Computed values

Pt3Mn (P4/mmm)
functional: vdW-DF2
remark: not the ground state
magnetic moment per atom: 0.00 Bohr magnetons per atom
measured: Pt3Mn (Pm-3m): net moment = 1.01 μB/atom (give or take 0.08, on a bulk sample)

Cr2VCa4O10 (Cm)
functional: PBE+U
magnetic moment per atom: 0.29 Bohr magnetons per atom

NiCuGe2O6 (C2/c)
functional: r²SCAN
magnetic moment per atom: 0.00 Bohr magnetons per atom

Co3Ta2P (P6_3/mmc)
functional: GGA-PBE
magnetic moment per atom: 0.00 Bohr magnetons per atom

VSn4S9Se (P3m1), -2.4% biaxial strain in the (0001) plane
functional: PBE+D3(BJ)
magnetic moment per atom: 0.07 Bohr magnetons per atom

CuF2 (Pbca), +1% [100] uniaxial strain
functional: rVV10
magnetic moment per atom: 0.00 Bohr magnetons per atom

PtVS2Se2, sheet, lattice parameters set to SnPtS2Se2 values
functional: GGA-PBE
magnetic moment per atom: 0.17 Bohr magnetons per atom

AuNi3Ge6 (R-3m)
functional: GGA-PBE
magnetic moment per atom: 0.00 Bohr magnetons per atom

AuPd6Fe (P4/mmm), biaxially strained by +1.5% in the (110) plane, cell otherwise fixed
functional: GGA-PBE
magnetic moment per atom: 0.61 Bohr magnetons per atom

rhodochrosite (MnCO3) (R-3c), +1% uniaxial strain along [11-20], other dimensions held
functional: PBE+U
magnetic moment per atom: 0.00 Bohr magnetons per atom

Fe3NiN (Pm-3m), at 4.5 GPa
functional: GGA-PBEsol
magnetic moment per atom: 1.26 Bohr magnetons per atom
measured: Fe3NiN (Pm-3m) at ambient pressure: saturation moment per atom = 1.44 μB

Mn4HfPb5O15 (Cmm2)
functional: r²SCAN
magnetic moment per atom: 0.48 Bohr magnetons per atom

FeMnPtO4 (Imma)
functional: r²SCAN
magnetic moment per atom: 0.14 Bohr magnetons per atom

MnCaSO2 (P4/mmm)
functional: revTPSS
magnetic moment per atom: 0.00 Bohr magnetons per atom

MgCdCuO3 (P3m1)
functional: GGA-PBEsol
magnetic moment per atom: 0.10 Bohr magnetons per atom

MnBaSb2 (I4/mmm), -1.5% [110] uniaxial strain
functional: AM05
magnetic moment per atom: 0.00 Bohr magnetons per atom

Ni2Cr2Zr2Si5 (Ibam)
functional: GGA-PBE
magnetic moment per atom: 0.00 Bohr magnetons per atom

L12 Fe3Pt (Pm-3m), at 12 GPa
functional: GGA-PBE
remark: doubtful
magnetic moment per atom: 2.04 Bohr magnetons per atom
measured: Fe3Pt (Cu3Au type, Pm-3m) at ambient pressure: saturation moment per atom = 2.24 μB (0 K, ordered state)

Sn2Co3 (R-3m), +1.5% isotropic strain within the (0001) plane
functional: r²SCAN
magnetic moment per atom: 0.85 Bohr magnetons per atom

Sr3Ni2O5 (Immm), +1.2% biaxial strain in the (100) plane
functional: PBE+U
magnetic moment per atom: 0.15 Bohr magnetons per atom

AuNi3 (Imm2)
functional: LDA
magnetic moment per atom: 0.38 Bohr magnetons per atom
measured: Ni0.75Au0.25 (alloy, Fm-3m): saturation moment per atom = 0.32 μB (quenched solid solution, from saturation magnetisation extrapolated to 0 K)

double perovskite MoNiSr2O6 (I4/m)
functional: GGA-PBE
remark: not the ground state
magnetic moment per atom: 0.20 Bohr magnetons per atom

MnNa2Cl4 (Pbam)
functional: LDA+U
magnetic moment per atom: 0.71 Bohr magnetons per atom

Co3FeGdB (P6/mmm)
functional: PBE+U
magnetic moment per atom: 0.41 Bohr magnetons per atom